Relaxed structures from a DFT study of interstitial Cr in MgAl2O4 (Fd-3m)

They can include metastable forms and reference structures, such as a clean host or a free molecule. Learned potentials proposed many of the starting structures, and made any amorphous part.

A periodic cell (Al24CrMg12O48, charge -4, net moment 2 μB), relaxed in DD-RSH-CAM with forces of up to 0.12 eV/Å left:
85
Lattice="-8.0847 -4.0424 4.0424 -4.0424 4.0424 8.0847 -4.0424 8.0847 -4.0424" pbc="T T T"
Al -6.046 8.02 -2.076
O -5.903 6.12 -1.996
Al -3.973 6.109 -1.947
O -3.777 4.318 -1.794
O -6.051 7.805 -0.231
Al -6.053 6.012 -0.089
O -4.142 6.241 -0.076
Al -1.975 2.002 -0.017
O -9.92 4.034 -0.05
Al -8.009 4.042 -0.031
O -6.078 4.141 -0.01
O -3.876 1.895 0.101
O -7.902 5.881 0.077
Mg -6.548 9.232 0.945
Mg -11.103 5.077 1.017
Mg -7.063 1.037 1.082
O -7.799 4.07 1.791
O -6.017 5.851 1.807
O -3.91 0.1 1.879
O -2.054 1.876 1.862
Al -5.889 4.067 1.859
Al -3.944 2.019 2.006
O -10.137 2.074 1.993
O -5.849 2.252 1.994
Al -7.935 5.95 2.048
O -8.261 -0.117 2.075
Al -10.119 0.045 2.058
O -3.985 3.916 2.068
O -12.241 3.983 2.179
O -7.527 7.78 2.157
O -9.823 5.812 2.312
Al -10.514 7.607 2.293
Mg -9.168 3.456 3.024
Mg -5.074 -0.985 3.124
Mg -5.23 7.063 3.105
O -6.337 0.52 3.661
O -5.797 4.006 3.732
Al -6.396 2.294 3.811
O -11.192 7.243 3.84
Al -8.103 8.391 3.794
O -8.167 -1.892 3.892
O -9.939 -0.134 3.922
O -3.918 2.135 3.868
O -8.057 5.525 3.889
Al -8.105 0.094 3.958
O -8.208 2.098 4.034
Al -3.956 4.026 4.01
Al -12.237 4.03 4.103
Al -9.771 6.074 4.215
O -10.415 4.232 4.303
O -6.19 8.301 4.281
O -7.868 10.187 4.309
O -12.805 5.675 4.444
Mg -10.988 8.902 4.901
Mg -11.046 1.046 4.977
Cr -4.887 0.681 5.157
Mg -6.907 4.735 5.186
O -6.438 2.569 5.623
O -8.14 0.245 5.8
O -3.913 4.198 5.946
Al -8.165 2.133 6.001
O -10.31 5.941 6.041
O -12.095 4.122 6.145
Al -12.208 6.064 6.129
Al -14.135 8.139 6.139
O -10.049 2.175 6.215
Al -10.24 4.058 6.171
O -5.946 6.137 6.175
O -12.236 7.988 6.2
O -8.374 4.024 6.257
O -14.072 6.302 6.412
Mg -5.021 2.869 6.957
Mg -9 7.064 6.973
Mg -9.03 -1.015 7.175
O -8.18 2.129 7.941
O -12.207 6.202 8.022
Al -10.096 2.035 8.116
O -10.018 3.915 8.074
Al -8.089 4.032 8.097
O -10.179 0.158 8.238
O -12.011 1.915 8.199
O -6.155 4.123 8.153
Al -14.1 6.178 8.231
O -10.214 1.941 10.015
Al -12.139 2.025 10.086

A periodic cell (Al24CrMg12O48, charge -4, net moment 4 μB), relaxed in DD-RSH-CAM:
85
Lattice="-8.0847 -4.0424 4.0424 -4.0424 4.0424 8.0847 -4.0424 8.0847 -4.0424" pbc="T T T"
Al -6.044 8.028 -2.078
O -5.903 6.118 -1.994
Al -3.957 6.112 -1.95
O -3.754 4.331 -1.761
O -6.047 7.794 -0.245
O -9.943 4.031 -0.057
Al -6.053 6.001 -0.095
O -4.142 6.246 -0.085
Al -1.972 2.003 -0.008
Al -8.035 4.053 -0.048
O -6.101 4.132 -0.044
O -3.887 1.905 0.1
O -7.935 5.922 0.074
Mg -6.493 9.182 0.937
Mg -11.095 5.069 1.048
Mg -7.096 1.035 1.073
O -7.809 4.059 1.744
Al -5.9 4.034 1.839
O -6.006 5.81 1.779
O -3.907 0.115 1.873
O -2.042 1.884 1.863
Al -3.933 2.031 1.998
O -10.129 2.099 2.005
O -5.853 2.212 2.003
O -3.993 3.904 2.035
O -8.256 -0.132 2.091
Al -10.097 0.047 2.084
Al -7.924 5.946 2.057
O -12.249 3.976 2.164
O -9.838 5.944 2.244
O -7.416 7.721 2.249
Al -10.424 7.815 2.437
Mg -5.052 -0.99 3.032
Mg -9.104 3.459 3.058
Mg -5.28 7.066 3.079
O -6.298 0.396 3.662
O -5.788 3.978 3.702
Al -6.366 2.242 3.82
O -8.093 5.36 3.834
O -8.135 -1.891 3.919
O -9.918 -0.145 3.946
O -3.868 2.16 3.86
O -11.183 7.296 3.889
Al -8.085 8.308 3.871
Al -8.078 0.066 3.971
O -8.169 2.037 4.018
Al -3.964 4.032 3.992
Al -12.224 4.027 4.092
Al -9.742 6.087 4.203
O -10.42 4.244 4.273
O -6.154 8.298 4.329
O -7.857 10.138 4.293
O -12.79 5.68 4.42
Mg -11.039 8.964 4.925
Mg -11.06 1.04 4.957
Cr -4.826 0.863 5.171
Mg -6.906 4.696 5.177
O -6.475 2.674 5.629
O -8.077 0.259 5.821
Al -8.175 2.149 6.01
O -3.936 4.158 5.952
O -10.335 5.935 6.038
O -12.119 4.113 6.12
Al -12.208 6.071 6.113
Al -14.169 8.124 6.135
O -10.057 2.175 6.193
Al -10.264 4.065 6.158
O -5.945 6.117 6.194
O -12.272 8 6.197
O -8.412 4.046 6.262
O -14.1 6.286 6.397
Mg -9.005 7.061 6.932
Mg -5.123 2.857 7.059
Mg -9.002 -0.992 7.173
O -8.228 2.158 7.958
O -12.223 6.204 8
Al -10.127 2.038 8.105
O -10.053 3.917 8.07
Al -8.122 4.056 8.092
O -10.192 0.166 8.222
O -12.036 1.907 8.194
O -6.17 4.14 8.172
Al -14.098 6.166 8.234
O -10.24 1.924 10.01
Al -12.149 2.009 10.091

A periodic cell (Al24CrMg12O48, charge -1, net moment 5 μB), relaxed in DD-RSH-CAM:
85
Lattice="-8.0847 -4.0424 4.0424 -4.0424 4.0424 8.0847 -4.0424 8.0847 -4.0424" pbc="T T T"
Al -4.039 6.046 -2.05
O -5.931 6.166 -1.944
O -4.122 6.161 -0.156
O -5.876 7.924 -0.186
O -9.972 3.938 -0.076
Al -2.009 1.987 -0.023
Al -8.058 4.048 0.014
O -6.143 4.162 0.036
Al -6.036 6.047 -0.049
O -3.909 1.896 0.124
O -7.948 5.941 0.118
Mg -11.133 5.041 0.986
Mg -7.073 0.987 1.117
Mg -6.688 9.02 1.087
O -2.064 1.868 1.843
O -6.041 5.886 1.819
O -3.901 0.113 1.904
O -10.249 1.923 1.909
Al -5.928 4.091 1.905
O -7.916 4.16 1.9
Al -1.994 -0.021 1.974
Al -3.969 2.03 2.024
O -5.908 2.267 2.027
O -8.311 -0.157 2.068
O -12.21 3.909 2.108
O -4.04 3.933 2.09
Al -7.977 6.041 2.054
O -10.007 5.978 2.291
Al -10.417 7.756 2.319
O -7.627 7.783 2.299
Mg -9.244 3.177 2.934
Mg -5.078 -0.942 3.082
Mg -5.114 7.046 3.066
O -6.426 0.405 3.593
Al -6.507 2.266 3.791
O -5.903 4.011 3.769
O -8.179 -1.89 3.914
O -10.023 -0.148 3.902
O -3.79 2.199 3.859
Al -8.156 0.027 3.955
Al -12.116 4.022 4.032
Al -3.98 4.035 4.023
O -8.169 6.067 4.018
Al -8.002 8.03 4.045
O -8.264 1.992 4.087
O -10.004 7.819 4.092
O -12.053 5.937 4.191
Al -10.045 5.951 4.181
O -6.114 8.212 4.244
O -7.968 9.965 4.155
O -10.273 4.119 4.251
Mg -11.064 1.044 5.019
Cr -4.966 1.034 5.041
Mg -7.028 4.888 5.121
Mg -11.127 9.092 5.076
O -6.44 2.493 5.677
O -8.096 0.129 5.941
O -7.962 8.172 5.947
Al -8.17 2.114 6.049
O -12.089 4.156 5.985
O -3.907 4.157 5.955
O -10.264 5.909 6.032
Al -12.116 6.084 6.12
Al -14.135 8.115 6.106
Al -6.089 8.054 6.063
O -10.042 2.153 6.239
Al -10.197 4.028 6.167
O -8.356 4.014 6.243
O -5.964 6.107 6.188
O -12.226 7.989 6.212
O -13.967 6.232 6.252
Mg -5.075 2.982 7.013
Mg -9.202 -1.042 7.112
Mg -9.066 7.036 7.065
O -8.186 2.148 7.969
O -12.212 6.189 8.029
Al -10.104 2.029 8.139
O -10.031 3.91 8.059
Al -8.1 4.05 8.106
Al -14.126 6.06 8.126
O -10.16 0.167 8.249
O -12.008 1.89 8.207
O -6.169 4.124 8.173
O -10.216 1.922 10.037
Al -12.142 2.009 10.095
